Computed values

In2B2PAs3 (Cm)
functional: GAM
formation energy: 0.38 eV per atom

Pb3CdS4 (I4/mmm)
functional: MS0
remark: doubtful: it includes the strain energy of another functional's geometry
formation energy: -0.47 eV per atom

trigonal Ti3S4Te2 (#164)
functional: r2SCAN+D3(BJ)
formation energy: -1.33 eV per atom

La3Cu (Pnma)
functional: r2SCAN
formation energy: -0.07 eV per atom

hexagonal lithium cobalt oxide (LiCoO2) (#194)
functional: HSE06
remark: doubtful: it includes the strain energy of another functional's geometry
formation energy: -1.73 eV per atom
experiment: LiCoO2 (R-3m): formation enthalpy = -678.1 kJ/mol, or -1.757 eV/atom (powder, 298 K, high-temperature oxide melt drop solution calorimetry)

anatase TiO2 (#141)
functional: r2SCAN
formation energy: -3.37 eV per atom
experiment: formation enthalpy = -939.7 kJ/mol (anatase, 298 K)

tetragonal iron iridium copper germanide (Fe4IrCuGe2) (#115)
functional: OFR2
remark: doubtful: it includes the strain energy of another functional's geometry
formation energy: -0.01 eV per atom

tetragonal cesium copper fluoride (Cs2CuF4) (#139)
functional: HSE06
remark: doubtful: it includes the strain energy of another functional's geometry
formation energy: -2.43 eV per atom